Q: What does TM give for Ni3Mg (space group I4/mmm) (constrained to the Pd3Mg lattice) (remark: doubtful: the average over energy may be far from the value at the Fermi level itself, and can even change the other way)?
A: The mean density of states in a window of roughly ±0.2 eV centred on E_F is 1.176 states/eV per atom.

Q: What does PBEsol+SOC give for Gd2PdAl4Si2 (space group I4/mmm)?
A: The mean density of states in a window of roughly ±0.2 eV centred on E_F is 0.426 states/eV per atom, the largest local spin magnetic moment μ_spin is 6.750 μB and the largest orbital moment magnitude on any atom is 0.068 μB.

Task: estimate the optPBE-vdW result for FeCoNi2 (space group I4/mmm) ((001) biaxial strain, ε = -2.4%).
Answer: mean density of states in a window of roughly ±0.2 eV centred on E_F 0.607 states/eV per atom, ⟨v_F⟩ 3.660 10⁵ m/s, spin polarization ratio near the Fermi energy -44.36 %, largest local spin magnetic moment μ_spin 2.682 μB, elastic strain energy 13.92 meV atom⁻¹ and mean in-plane stress σ_∥ (positive = tensile) -8.599 GPa

Q: What does HSEsol give for ZrTaSnSe6 (space group Cm)?
A: The mean density of states in a window of roughly ±0.2 eV centred on E_F is 0.198 states/eV per atom.

Q: What does r2SCAN give for Pt2AuSn4 (space group R-3m) (+3% biaxial strain in the (0001) plane)?
A: The mean density of states in a window of roughly ±0.2 eV centred on E_F is 0.325 states/eV per atom, the elastic strain energy is 22.03 meV atom⁻¹ and the mean in-plane stress σ_∥ (positive = tensile) is 5.052 GPa.

Task: estimate the r2SCAN result for Ni4ZnGaN2 (space group P-6m2).
Answer: mean density of states in a window of roughly ±0.2 eV centred on E_F 0.680 states/eV per atom

Task: estimate the LDA result for AlMo (space group C2/m).
Answer: mean density of states in a window of roughly ±0.2 eV centred on E_F 0.630 states/eV per atom

Q: What does HISS give for Mo4Cu3 (space group Fmmm) (+1.2% uniaxial strain along [001])?
A: The mean density of states in a window of roughly ±0.2 eV centred on E_F is 0.552 states/eV per atom.

In the lab, CrB2 (P6/mmm) shows an ordered moment of 0.5 μB (for Cr, in a cycloidal order, by neutron scattering, on a very thin sample).
Q: What does HSE06 give for AlB2-type chromium diboride?
A: The mean density of states in a window of roughly ±0.2 eV centred on E_F is 0.160 states/eV per atom, the spin polarization ratio near the Fermi energy is 9.07 % and the largest local spin magnetic moment μ_spin is 2.517 μB.

Q: What does SCAN give for SrHgSn2 (space group Cmcm)?
A: The mean density of states in a window of roughly ±0.2 eV centred on E_F is 0.321 states/eV per atom.

Task: estimate the PBEsol result for Hf2N (dihafnium nitride) (space group I41/amd).
Answer: mean density of states in a window of roughly ±0.2 eV centred on E_F 0.409 states/eV per atom

Q: What does PBEsol give for LaMgGa4 (space group P6/mmm) (remark: doubtful)?
A: The mean density of states in a window of roughly ±0.2 eV centred on E_F is 0.401 states/eV per atom.

Q: What does AM05+U+SOC give for LiRuSi2O6 (space group R3)?
A: The mean density of states in a window of roughly ±0.2 eV centred on E_F is 0.506 states/eV per atom, the largest local spin magnetic moment μ_spin is 0.751 μB and the largest orbital moment magnitude on any atom is 0.112 μB.

Task: estimate the r2SCAN+SOC result for La3Au2 (space group I4/mmm).
Answer: mean density of states in a window of roughly ±0.2 eV centred on E_F 0.847 states/eV per atom

Q: What does r2SCAN give for TiNbSn2As2 (space group P4mm) ((001) biaxial strain, ε = +4.5%)?
A: The mean density of states in a window of roughly ±0.2 eV centred on E_F is 0.439 states/eV per atom, the elastic strain energy is 56.24 meV atom⁻¹ and the mean in-plane stress σ_∥ (positive = tensile) is 8.931 GPa.

Task: estimate the WC result for KPbTa2O6 (space group Fm-3m) (ε_[110] = +1%, uniaxial).
Answer: mean density of states in a window of roughly ±0.2 eV centred on E_F 0.245 states/eV per atom

Task: estimate the r2SCAN-L result for Zr3N (space group P6322) (remark: doubtful: the average over energy may be far from the value at the Fermi level itself, and can even change the other way).
Answer: mean density of states in a window of roughly ±0.2 eV centred on E_F 0.599 states/eV per atom

Q: What does N12 give for SrCoPdO6 (space group P312) (on the lattice of SrRhPdO6)?
A: The mean density of states in a window of roughly ±0.2 eV centred on E_F is 0.602 states/eV per atom, the spin polarization ratio near the Fermi energy is -95.10 % and the largest local spin magnetic moment μ_spin is 0.992 μB.

Experimentally, unstrained CoPt (P4/mmm) has an ordered moment of 1.7 μB (powder, for Co, neutron diffraction).
Q: What does MS0 give for CoPt (space group P-3m1) ((0001) biaxial strain, ε = +0.5%)?
A: The mean density of states in a window of roughly ±0.2 eV centred on E_F is 0.606 states/eV per atom, the ⟨v_F⟩ is 5.483 10⁵ m/s, the spin polarization ratio near the Fermi energy is -40.53 % and the largest local spin magnetic moment μ_spin is 2.085 μB.

Task: estimate the BEEF-vdW result for Mo3Fe2 (space group P4/mmm).
Answer: mean density of states in a window of roughly ±0.2 eV centred on E_F 0.927 states/eV per atom, spin polarization ratio near the Fermi energy 34.28 % and largest local spin magnetic moment μ_spin 1.915 μB

Q: What does HSEsol give for TaTi2S2Se4 (space group Cm) ((001) biaxial strain, ε = -1.5%)?
A: The mean density of states in a window of roughly ±0.2 eV centred on E_F is 0.317 states/eV per atom.

Task: estimate the r2SCAN result for CuGe4Se5 (space group Immm).
Answer: mean density of states in a window of roughly ±0.2 eV centred on E_F 0.340 states/eV per atom

Q: What does r2SCAN give for epsilon-titanium monoxide ((0001) biaxial strain, ε = +0.75%)?
A: The mean density of states in a window of roughly ±0.2 eV centred on E_F is 0.113 states/eV per atom, the elastic strain energy is 1.742 meV atom⁻¹ and the mean in-plane stress σ_∥ (positive = tensile) is 3.404 GPa.

Task: estimate the r2SCAN result for Mg4PdRh (space group Cmmm).
Answer: mean density of states in a window of roughly ±0.2 eV centred on E_F 0.368 states/eV per atom